DFT results

We ran DFT (r2SCAN) on Ti2NbS6 [P-3m1, trigonal] and found that its ΔHf is -1.39 eV per atom. We ran the Bethe-Salpeter equation for an X-ray absorption spectrum (on r²SCAN's bands) on (NO2)BrF6 [P1] and found that its BSE absorption cross-section at the first N K-edge peak is 9.261 Mb. Experiment gives Ag2Te (P21/c) a density of 8.4 g/cm³ (hessite). When β-Ag2Te is calculated with hybrid DFT (HSE06), the mass density is 8.13 g/cm3 and the E_hull (compound itself excluded from the hull) is 12 meV/atom. We ran r²SCAN+rVV10 on AgZn2GaTe4 [Pmn2_1, orthorhombic] and found that its electron DOS mass is 0.11 m0, its lightest principal electron mass is 0.10 m0, its m*e along the heaviest axis is 0.13 m0, its energy separation to the next conduction band at the CBM is 0.36 eV, its hole DOS mass is 0.83 m0 and its smallest principal effective mass of holes is 0.45 m0. When Rb2PbF4 [Pnma, orthorhombic] is calculated with DFT (r2SCAN), the static k value is 11.1. We ran r²SCAN+rVV10 on BiAlCl6 [P-31c, trigonal] and found that its mass density is 3.51 g/cm3, its E_hull (compound itself excluded from the hull) is 24 meV/atom and its cohesive energy (E_coh) is 3.28 eV per atom. In experiments on ZrIrSn (P-62m), the volume is 18.88 Å³/atom (diffraction). We ran DFT (r2SCAN) on ZrIrSn [Pnma, orthorhombic] and found that its atomic volume is 19.6 Å³/atom. When AlTaO4 [P21/c] (temperature: 300) is calculated with Boltzmann equation in PET-MAD, on a structure that the potential relaxed and DFT didn't, the coherence fraction κC/κL at 300 K (MLIP, BTE) is 6 %, the four-phonon scattering fraction for heat-carrying phonons at 300 K (BTE, MLIP) is 6 % and the Λ at κ_cum/κL = 0.5 (MLP-based phonon BTE, 300 K) is 16.6 nm. When Rb2LiPO4 (Cmc21) is measured, the volume is 15.45 Å³/atom (296 K, diffraction). We ran DFT (r2SCAN) on Rb2LiPO4 [Cmc21] and found that its atomic volume is 15.6 Å³/atom. In the lab, KOH (P21/c) shows a volume of 14.04 Å³/atom (diffraction). When KOH [Cmc2_1, orthorhombic] is calculated with r²SCAN+rVV10, the atomic volume is 13.2 Å³/atom. When double perovskite Ba2ScNbO6 [Fm-3m, cubic] is calculated with DFT (r2SCAN), the bulk modulus B0 is 160 GPa. In the lab, MnO (Fm-3m) shows a linear thermal expansion coefficient of 13.3 10⁻⁶/K (298 K, synchrotron powder XRD). When manganosite (MnO) is calculated with a learned potential, quasi-harmonic to first order, on a structure that the potential relaxed and DFT didn't, the axial thermal expansivity (1/c)(dc/dT) at 300 K from an ML potential is 11.6 ppm/K. When CaYO(BO3) [R32, rhombohedral] is calculated with DFT (r2SCAN), the ΔHf is -3.32 eV per atom. When Na5Ca5Au2O4 [R-3m, rhombohedral] is calculated with DFT (r2SCAN), the mass density is 3.79 g/cm3, the E_hull (compound itself excluded from the hull) is 104 meV/atom, the cohesive energy (E_coh) is 3.79 eV per atom and the density of states at the Fermi energy is 0.21 per eV per atom. We ran DFT (PBEsol) on LiBi2SbO6 [R3, rhombohedral] and found that its static k value is 33.0. We ran r²SCAN+rVV10 on Li3NbOCl5 [Cmmm] and found that its frequency of the lowest-lying optical mode is -109 cm⁻¹ and its top of the phonon spectrum at Γ with the LO–TO correction applied is 777 cm⁻¹. We ran DD-RSH-CAM with spin-orbit coupling on Ga4P4Se3S13 [P1, triclinic] and found that its theoretical VBM–CBM gap is 3.73 eV. When BaSi6 [Cmcm, orthorhombic] is calculated with r²SCAN+rVV10, the mass density is 3.65 g/cm3, the E_hull (compound itself excluded from the hull) is 80 meV/atom, the cohesive energy (E_coh) is 4.57 eV per atom and the density of states at the Fermi energy is 0.33 per eV per atom. We ran HSE06 with spin-orbit coupling on MgMoTe2Br2 [P3m1] and found that its difference between the direct and fundamental band gaps (HSE06+SOC) is 0.00 eV and its HSE06 energy gap without minus with spin-orbit interaction is 0.22 eV. Measurements on PbTe (Fm-3m) find a refractive index of 5.5 (at 10600 nm, 298 K). When rock-salt PbTe [Fm-3m, cubic] is calculated with r²SCAN, of the electrons alone, at long wavelengths, the index of refraction (n) is 4.774 and the birefringence is 0.000. We ran DFT (r2SCAN) on PdAsS [Pmn21] and found that its magnetic moment is 0.00 μB/atom. When LaMgCd2 [Fm-3m, cubic] is calculated with DFT (r2SCAN), the ρ(300 K) is 16.8 μΩ-cm. When Li8Ca3MgF16 [P4mm, tetragonal] is calculated with DFT (r2SCAN), the mass density is 2.93 g/cm3, the E_hull (compound itself excluded from the hull) is 28 meV/atom and the cohesive energy (E_coh) is 4.80 eV per atom. When MgAlHf2N4 [I-4m2, tetragonal] is calculated with PET-OMAD, the isochoric thermal pressure coefficient γV (ML potential, 300 K) is 3.84 MPa/K.